Computed values

At the PBE+U level, Mn4LiNaO8 [No. 59] shows a mean atomic volume of 12.1 Å³/atom.
At the PBEsol level, SnIn2Pd9 [No. 164] shows a mean atomic volume of 15.7 Å³/atom.
At the PET-OMat-S (machine-learned potential) level, PbGe9 [No. 44] shows a mean atomic volume of 25.7 Å³/atom.
According to PBE, Pt4GeSi [No. 187] has a mean atomic volume of 15.6 Å³/atom.
According to PET-OMat-S (machine-learned potential), BVC2 [P63mc] has a mean atomic volume of 9.1 Å³/atom.
Experimentally, Si (Fd-3m) at ambient pressure has a volume of 20.02 Å³/atom (298 K, diffraction). At the spline MEAM (force field) level, open-framework Si (Si24) (under 6 GPa) shows a mean atomic volume of 19.7 Å³/atom.
At the PBE level, W2N [No. 162] (+1% equibiaxial strain in (0001)) shows a mean atomic volume of 12.6 Å³/atom.
According to PBE, SiSn [No. 194] has a mean atomic volume of 23.5 Å³/atom.
According to PBEsol, Hf2TaC3 [No. 164] has a mean atomic volume of 11.7 Å³/atom.
As measured, Fe2GeO4 (Fd-3m) has a volume of 10.63 Å³/atom (diffraction). According to PBEsol, Fe2GeO4 [Fd-3m] has a mean atomic volume of 10.4 Å³/atom.
According to r²SCAN+SOC, W3V [No. 65] (+0.8% equibiaxial strain in (010)) has a mean atomic volume of 15.4 Å³/atom.
According to PET-OMat-S (machine-learned potential), Ni8Ge3Si5 [No. 6] (-0.75% equibiaxial strain in (001)) has a mean atomic volume of 12.6 Å³/atom.
At the r2SCAN level, W2MoGe3Si3 [I4mm] (+1% biaxial strain in the (001) plane) shows a mean atomic volume of 14.5 Å³/atom.
At the MACE-MPA-0+D3(BJ) (machine-learned potential) level, MoW3S2Se6 [No. 6] (+4.5% [010] uniaxial strain) shows a mean atomic volume of 20.6 Å³/atom.
According to PBE, Si6C5Ge [No. 8] has a mean atomic volume of 11.9 Å³/atom.
In the lab, Ir (Fm-3m) shows a volume of 14.15 Å³/atom (diffraction). At the PBE level, Ir [No. 229] shows a mean atomic volume of 15.1 Å³/atom.
According to PBE, ScIn2N3 [Cmc21] (-0.5% uniaxial strain along [001]) has a mean atomic volume of 15.4 Å³/atom.
At the PET-OMAD-S (machine-learned potential) level, B2 AlPd (under 10 GPa) shows a mean atomic volume of 13.3 Å³/atom.
According to PET-MAD-S 1.6 (machine-learned potential), CdHgS2 [R3m] (-0.5% uniaxial strain along [11-20]) has a mean atomic volume of 25.7 Å³/atom.
At the MACE-MPA-0 (machine-learned potential) level, AlTi3N4 [No. 166] shows a mean atomic volume of 9.3 Å³/atom.
According to PBEsol, Sn2SiGeSe8 [No. 47] has a mean atomic volume of 24.9 Å³/atom.
According to MACE-MPA-0 (machine-learned potential), Ga2InAs2Sb [No. 156] (-1.2% [1-100] uniaxial strain) has a mean atomic volume of 27.8 Å³/atom.
According to AM05, TaScO4 [No. 119] (+3% [100] uniaxial strain) has a mean atomic volume of 13.3 Å³/atom.
Experiment gives unstrained CdO (Fm-3m) a volume of 12.94 Å³/atom (diffraction). According to PBEsol, wurtzite CdO [No. 186] (-1% equibiaxial strain in (0001)) has a mean atomic volume of 16.2 Å³/atom.